rhombohedral Al1 Be3 P1 Se3 in R3m, #160 by MPB, on r²SCAN with the gap of HSE06 => minimum pitch between two waveguides at 450 nm 498 nm
monoclinic Fe1 O5 P1 Zn1 (20-1) surface in Cc, #9 by r²SCAN+U (remark: may be polar) => surface energy per unit area 1.04 J/m2
Na4In3AlTe8 in P-4, gap: HSE06 by Meep, on r²SCAN+rVV10 with the gap of HSE06 => mask ΔBF between two pitches 6.3 nm, dense-line contrast of the mask 95.1 %
tetragonal Fe1 O9 Re1 Sr3 V1 in P4mm, #99 by r2SCAN meta-GGA => mean atomic volume 11.9 Å³/atom
AgGa2Si2AsP4 in P21 by HSE06 hybrid DFT => calculated energy band gap 1.80 eV
CaPtO3 in Cmcm by r²SCAN, at 300 K with vibrations => V(300 K) from r2SCAN with phonon contributions 11.55 Å³/atom [experiment: volume = 11.40 Å³/atom (diffraction)]
SrNb2V2O11 in Cc by r2SCAN meta-GGA => D_calc 3.89 g/cm^3, energy relative to competing phases -3 meV atom⁻¹, cohesive energy (E_coh) 6.32 eV per atom
monoclinic Ag1 Cu1 P4 in P2_1, #4, temperature: 300 by r2SCAN meta-GGA => κL along c at 300 K (r2SCAN-BTE) 1.07 W m-1 K-1
tetragonal Au4 Ga1 Pt2 in P4/mmm, #123 by r2SCAN meta-GGA => transport spin polarisation Pt (negative for minority spin) 0.00 %, smallest unscreened plasma frequency for any polarisation direction 7.16 eV, largest principal plasma frequency 8.50 eV, product of bulk resistivity and electron mean free path 10.7 10⁻¹⁶ Ω m², best-axis ρλ product 9.5 10⁻¹⁶ Ω m², (ρλ)_max (worst axis) 11.4 10⁻¹⁶ Ω m²
cubic Mg1 Ru2 V1 in Fm-3m, #225 by r2SCAN meta-GGA => bulk modulus 209 GPa
orthorhombic N4 W1 Y2 in Pnma, #62 by r²SCAN, at 300 K with vibrations => V(300 K) from r2SCAN with phonon contributions 15.54 Å³/atom
rhombohedral N1 Re2 Ta2 in R-3m, #166 by a learned potential, on a structure that the potential relaxed and DFT didn't => V_MLIP (MLIP-relaxed geometry, not DFT-relaxed) 13.94 Å³/atom, MLIP formation energy (MLIP-relaxed structure, no DFT relaxation) -0.381 eV per atom, MLP-predicted formation energy with respect to competing phases for a structure relaxed by the MLP only, without DFT 317 meV atom⁻¹
trigonal Bi2 O6 Sr1 in P-31m, #162 by HSE06 hybrid DFT => calculated energy band gap 2.80 eV [experiment: band gap = 1.93 eV (PbSb2O6 type)]
monoclinic Bi1 Cs1 in P2_1/c, #14, temperature: 300 by Boltzmann equation in r²SCAN+rVV10 => mean κ_lat at T = 300 K obtained by solving the phonon Boltzmann equation with r2SCAN force constants 0.28 W m-1 K-1, κ_lat along the lowest-conductivity axis (T = 300 K, BTE, r²SCAN) 0.21 W m-1 K-1, lattice thermal conductivity anisotropy ratio κ_max/κ_min at 300 K (BTE, r2SCAN) 1.75, mean relative phonon linewidth at 300 K (dispersion-corrected r2SCAN) 4.1 %, relative coherence contribution to the lattice thermal conductivity at 300 K (dispersion-corrected r2SCAN) 30 %
Li2BaBiF6 in Fm-3m by r2SCAN meta-GGA => transport spin polarisation Pt (negative for minority spin) 99 %, smallest unscreened plasma frequency for any polarisation direction 2.31 eV, largest principal plasma frequency 2.31 eV, product of bulk resistivity and electron mean free path 46.8 10⁻¹⁶ Ω m², best-axis ρλ product 46.8 10⁻¹⁶ Ω m², (ρλ)_max (worst axis) 46.8 10⁻¹⁶ Ω m²
cubic Au3 Ta1 Te4 in P-43m, #215, temperature: 300, bands: hse06, carriers: holes, doping: 19 by strained cells' levels (r²SCAN, without spin-orbit coupling) => deformation potential constant for holes 1.6 eV
tetragonal As4 B1 Cu1 Ge1 Si1 in I-4, #82 by HSE06 hybrid DFT => calculated energy band gap 0.39 eV
rhombohedral Mg5 Sb2 Si1 in R-3m, #166 by HSE06 hybrid DFT => calculated energy band gap 0.64 eV
orthorhombic Ca1 H1 Mg1 N1 in Pmmn, #59 by r2SCAN meta-GGA => mean atomic volume 13.9 Å³/atom
Ba7Hf(BO3)6 in R-3 by r2SCAN meta-GGA => formation energy -3.10 eV per atom
hexagonal Rh1 Sn1 Th1 in P-62m, #189 by r²SCAN+rVV10 => formation energy -1.00 eV per atom
cubic S4 Sn3 in Pm-3m, #221 by r2SCAN meta-GGA => mean atomic volume 23.7 Å³/atom
orthorhombic Cd1 O4 Sc2 in Pnma, #62 by TASK => TASK-calculated energy separation between the lowest direct gap and the fundamental gap 0.00 eV
monoclinic In6S7 (hexaindium heptasulfide) in P2_1/m, #11 by HSE06 hybrid DFT => calculated direct gap Eg^dir 0.81 eV, calculated E_gap with SO coupling 0.81 eV [experiment: band gap = 0.93 eV (optical band-edge spectroscopy), band gap = 0.75 eV (intrinsic dark conductivity)]